{"formula": "NaCl-type SZn", "measured": "SZn (F-43m): formation enthalpy -1.07 eV/atom (298 K, thermochemical tables)", "xc": "TM", "energy of formation [eV/atom]": -0.6}
{"formula": "LiRbS₂Zn", "sg": "I4̄m2, #119", "xc": "r²SCAN", "energy of formation [eV/atom]": -1.3}